First-principles data

formula; space group; system; method; remark; result; observed
tetragonal MnGaGe; P4/nmm; -3.6% biaxial strain in the (100) plane; PBEsol+DMFT; -; "largest lasting moment of a d shell in the paramagnet 2.066 μB; largest instantaneous moment of a d shell 2.673 μB"; -
rhombohedral ordered Ga0.75Al0.25P0.5As0.5; R3m; +3% biaxial strain in the (11-20) plane; LDA; -; calculated band gap 0.55 eV; -
hexagonal Zr2CTe; P63/mmc; -; PBEsol; -; phonon-limited resistivity at 300 K 14.9 μΩ cm; -
rhombohedral K3Cu3Sb2; R-3m; -; B3LYP; -; calculated band gap 2.36 eV; -
rhombohedral VNb2C2; R-3m; -; r2SCAN; -; "density of states within about 0.2 eV of the Fermi level 0.408 states/eV per atom; Drude plasma energy (mean over directions) 4.852 eV; Drude plasma energy (in the basal plane) 4.687 eV; Drude plasma energy (along c) 5.167 eV; resistivity times mean free path, ρλ (mean over directions) 12.57 10⁻¹⁶ Ω m²; resistivity times mean free path, ρλ (in the basal plane) 13.32 10⁻¹⁶ Ω m²"; -
anatase titania; -; +1% biaxial strain in the (100) plane; r2SCAN; without LO-TO splitting; top optical phonon 646 cm-1; unstrained TiO2 (anatase, I41/amd): highest zone-centre phonon = 639 cm⁻¹ (powder, Raman)
Ti2S; P63/mmc; -; TM; -; density of states within about 0.2 eV of the Fermi level 0.693 states/eV per atom; -
monoclinic Zn2HgPI3; Pm; -; LDA; -; volume 30.8 Å³/atom; -
trigonal Lu5YO9; P31m; -; OFR2; -; volume 12.7 Å³/atom; -
SrAuGe; P-6m2; -; LDA (VWN); -; calculated band gap 0.00 eV; -
orthorhombic ordered In0.75Al0.25P0.25As0.75; Pmm2; at 4 GPa; r2SCAN; -; lowest optical phonon at the zone centre (negative if imaginary) 43.01 cm⁻¹; -
tetragonal Nb6TaZn; I4/mmm; -; SG4; -; volume 17.2 Å³/atom; -
orthorhombic zinc diphosphide; Pna21; -; AM05; -; volume 19.5 Å³/atom; ZnP2 (P41212): volume = 19.99 Å³/atom (diffraction)
tetragonal Fe4Ga3; I4/mmm; -; PBEsol; -; net moment 1.21 μB/atom; -
trigonal ZrSn2S3Se3; P3m1; +1.5% uniaxial strain along [11-20], other dimensions held; GW (G0W0 from r2SCAN); -; calculated band gap 1.41 eV; -
Rb2InH5; I4mm; -; WC; -; lowest optical phonon at the zone centre (negative if imaginary) -197.9 cm⁻¹; -